Computed values

Q: What does DFT-r2SCAN give for Co3Si [P63/mmc]?
A: The lattice constant a is 4.892 Å, the lattice constant c is 3.909 Å, the density is 8.399 g/cm³, the mean distance to the nearest neighbour is 2.411 Å, the shortest distance from Co to its first shell of neighbours is 2.410 Å and the longest distance from Co to its first shell of neighbours is 2.449 Å.
Measurements on it find a = 4.98, c = 4.07 Å (powder).

Task: estimate the DFT-r2SCAN result for ZnSiN2 [I-42d] (-1% biaxial strain in the (110) plane).
Answer: lattice constant a 4.433 Å, lattice constant c 8.216 Å, density 4.999 g/cm³, mean distance to the nearest neighbour 1.808 Å, shortest distance from Si to its first shell of neighbours 1.737 Å and longest distance from Si to its first shell of neighbours 1.742 Å

Q: What does DFT-r2SCAN give for Au₃Zn₂Al [Cmmm, No. 65] (remark: doubtful: two programs disagree under PBEsol)?
A: The lattice constant a is 4.493 Å, the lattice constant b is 13.50 Å and the lattice constant c is 3.113 Å.

Task: estimate the DFT-r2SCAN result for TaNb₂Mo₃ [P4/mmm, No. 123].
Answer: lattice constant a 3.215 Å, lattice constant c 9.668 Å, density 10.88 g/cm³, mean distance to the nearest neighbour 2.785 Å and mean distance from Mo to its 8 nearest neighbours 2.787 Å